Measurements on K2MgH4 (I4/mmm) find a volume of 15.82 Å³/atom (diffraction).
Q: What does LAK give for K2MgH4 (space group I4/mmm)?
A: The volume is 15.4 Å³/atom.

In the lab, C2MnN2S2 (C2/m) shows a volume of 18.02 Å³/atom (2 K, diffraction).
Task: estimate the LDA+U result for C2MnN2S2 (space group C2/m) (parallel spins).
Answer: volume 16.7 Å³/atom

In experiments on unstrained Ti6O (P-31m), the volume is 15.43 Å³/atom (diffraction).
Q: What does r²SCAN give for titanium oxide (Ti6O) (space group P-31m) (biaxially strained by -2.4% in the (11-20) plane)?
A: The volume is 14.8 Å³/atom.

Task: estimate the GGA-PBEsol result for Au7Pt (space group I4/mmm).
Answer: volume 16.7 Å³/atom

Task: estimate the EAM (force field) result for Fe4Co3Ni intermetallic (space group Pmmm).
Answer: volume 11.4 Å³/atom

Q: What does r²SCAN give for ScPtAlGe (space group Cmcm) (remark: doubtful: it relaxed to a cell whose proportions differ from the given one's by over 8%)?
A: The volume is 17.6 Å³/atom.

Task: estimate the PET-OMat-S (machine-learned potential) result for lanthanum aluminum lutetium oxide (La2AlLuO6) (space group Pm).
Answer: volume 16.8 Å³/atom

Q: What does r2SCAN+D3(BJ) give for C6H8N2O4S (space group P21/m)?
A: The volume is 10.0 Å³/atom.

Task: estimate the MACE-MPA-0 (machine-learned potential) result for Co3Si (space group Fm-3m).
Answer: volume 10.8 Å³/atom

Task: estimate the EAM (force field) result for ZrTa2W8 intermetallic (space group C2/m).
Answer: volume 16.6 Å³/atom

Q: What does rev-vdW-DF2 give for Hf2S3Te3Zr (space group P3m1)?
A: The volume is 25.8 Å³/atom.

Task: estimate the rVV10 result for W6TeS3 (space group Amm2).
Answer: volume 18.4 Å³/atom

Task: estimate the rev-vdW-DF2 result for Sn5Se6 (space group R-3m).
Answer: volume 26.9 Å³/atom

Experimentally, BrCsF6 (R-3) has a volume of 17.48 Å³/atom (diffraction).
Q: What does HSE give for BrCsF6 (space group R-3m)?
A: The volume is 19.9 Å³/atom.

Task: estimate the rVV10 result for manganese gallium germanide (Mn6GaGe) (space group P4/mmm) (remark: not the ground state).
Answer: volume 12.2 Å³/atom

Task: estimate the PET-MAD-S 1.6 (machine-learned potential) result for AgLaO8SSe (space group P3m1).
Answer: volume 15.8 Å³/atom

Q: What does SG4 give for Ca8Pt (space group Fm-3m)?
A: The volume is 38.2 Å³/atom.

Q: What does HSE give for ordered BeSiP1.5As0.5 (space group Fmm2) (P1-ordered, unlike-pair fraction 67%)?
A: The volume is 17.0 Å³/atom.

Task: estimate the r²SCAN result for hafnium niobium oxide (HfNb3O8) (space group R-3m) (biaxially strained by +1% in the (0001) plane).
Answer: volume 10.4 Å³/atom

Task: estimate the PET-OMAD-S (machine-learned potential) result for CGeZr2 MAX phase (space group P63/mmc).
Answer: volume 16.1 Å³/atom

Task: estimate the r²SCAN result for SnTi3C2Se2 (space group P3m1).
Answer: volume 15.6 Å³/atom

Q: What does MACE-MPA-0 (machine-learned potential) give for yttrium oxide (Y2O) (space group I41/amd)?
A: The volume is 20.1 Å³/atom.

Task: estimate the MACE-MPA-0 (machine-learned potential) result for Ir7RhNi2 intermetallic (space group P3m1).
Answer: volume 13.8 Å³/atom

Task: estimate the GGA-PBEsol result for Al2AsGaP2 (space group I4mm) (biaxially strained by +1% in the (110) plane).
Answer: volume 17.1 Å³/atom

Q: What does PET-OMat-S (machine-learned potential) give for CsNaMgPb intermetallic (space group Ama2) (ε_[001] = -1.5%, uniaxial)?
A: The volume is 41.8 Å³/atom.

Q: What does rVV10 give for C26H26F2N2S3 (space group P-1)?
A: The volume is 10.4 Å³/atom.

In experiments on ZrSi (Cmcm), the volume is 17.49 Å³/atom (diffraction).
Q: What does optB88-vdW give for zirconium silicide (ZrSi) (space group Cmmm)?
A: The volume is 18.5 Å³/atom.

Task: estimate the PET-OMat-S (machine-learned potential) result for ordered Bi2S0.5Se2.5 (space group C2/m).
Answer: volume 31.6 Å³/atom

Q: What does GGA-PBEsol give for Au2HgS3SiTe (space group Cm)?
A: The volume is 23.3 Å³/atom.

Task: estimate the PET-OMAD-S (machine-learned potential) result for MgLa2Li3Al4 (space group P-4m2).
Answer: volume 21.3 Å³/atom

Task: estimate the r²SCAN result for LaZn2GaAl (space group Imm2) (-0.5% biaxial strain in the (001) plane).
Answer: volume 19.5 Å³/atom

Task: estimate the GGA-PBEsol result for Ca2GeS4 (space group P21/m) (ε_[001] = +2.4%, uniaxial).
Answer: volume 22.4 Å³/atom